Calculated properties

DFT (PBEsol) gives LiAgAl2S4 (space group I-4, tetragonal) a θ_D from the mean sound velocity of 329.0 K.
DFT (PBEsol) predicts that AgSc2AsSe2 (space group I-4m2) has a volume per atom of 26.8 Å3/atom.
DFT (PBEsol) gives magnesium nitride (space group P6_3/mmc, hexagonal) (+3% biaxial strain in the (0001) plane) an energy difference ΔE with respect to the unstrained lattice of 17.98 meV atom⁻¹ and a ⟨σ_∥⟩ (tension positive) of 7.264 GPa.
r²SCAN+SOC predicts that ordered Ba0.5Sr0.5LaF5 (space group C2, monoclinic) (remark: doubtful: the cell and its end members may not have kept one structure) has an energy of mixing ΔE_mix (reference states: BaLaF5 and SrLaF5, both in space group C2/c) of 2.594 meV atom⁻¹.
PET-MAD-S 1.6+D3(BJ) (machine-learned potential) predicts that AgAlSiTe4 (space group I-4, tetragonal) has an elastic stiffness c44 of 26.27 GPa, a Poisson's ratio from the Hill-averaged bulk and shear moduli of 0.271, a longitudinal sound velocity v_l (polycrystalline) of 3.299 km s⁻¹, a v_t (polycrystal) of 1.850 km s⁻¹ and a θ_D from the mean sound velocity of 197.2 K.
DFT (PBEsol) predicts that NbMoCN (space group R3m, rhombohedral) (on the lattice of NbZrCN) has a computed E_g of 0.00 eV.
HSE03 gives Al3BN2Sb2 (space group Cm, monoclinic) a volume per atom of 15.9 Å3/atom.
DFT (LDA) gives copper nitride (space group P6_322, hexagonal) a volume per atom of 10.3 Å3/atom. When Cu3N (Pm-3m) is measured, the volume is 13.87 Å³/atom (diffraction).
hybrid DFT (HSE06) predicts that Cs2NaInH6 (space group Fm-3m, cubic) (at 1.5 GPa) has a computed direct gap E_g,dir of 2.778 eV.
hybrid DFT (HSE06) predicts that Sc4InSiC2 (space group P-6m2, hexagonal) (on the lattice of Sc4InGeC2) has an electronic density of states near the Fermi level (within about 0.2 eV) of 0.212 states/eV per atom.
DFT (r2SCAN) predicts that Ti2MoZr6N3 (space group C2/m, monoclinic) has an electronic density of states near the Fermi level (within about 0.4 eV) of 0.707 states/eV per atom, a Γ-point frequency of the computational cell's topmost phonon branch of 687.4 cm^-1 and an energy of mixing ΔE_mix (reference states: MoZr2N and TiZr2N, both in space group Immm) of -12.29 meV atom⁻¹.
DFT (r2SCAN) predicts that ordered Ba0.5Sr0.5Cl2 (space group P4/mmm, tetragonal) has a ρ_calc of 3.306 g/cc, an average distance from each atom to its closest neighbor of 3.076 Å, an avg. distance from Sr to its 8 NNs of 3.062 Å and an avg. distance from Ba to its 8 NNs of 3.148 Å.
DFT (PBEsol) gives Cd4Cu (space group I4/mmm, tetragonal) (on the lattice of Au4Cu) a minimum optical phonon frequency ω_min at the Γ point (imaginary modes negative) of 68.21 cm^-1.
HSE06+BSE predicts that H6O2ICl (space group R3m, rhombohedral) has a binding energy of the lowest Q = 0 exciton of 0.737 eV, a first bright exciton energy E_X of 4.918 eV and an index of refraction at 589 nm (excitons included) of 1.789.
DFT (r2SCAN) predicts that In4NAs3 (space group P3m1, trigonal) (at 3 GPa) has a volume per atom of 24.0 Å3/atom.
r²SCAN+D3(BJ)-ATM predicts that InAlGaP3 (space group Cc, monoclinic) has a hole effective mass (harmonic mean over directions) of 0.270 m_e.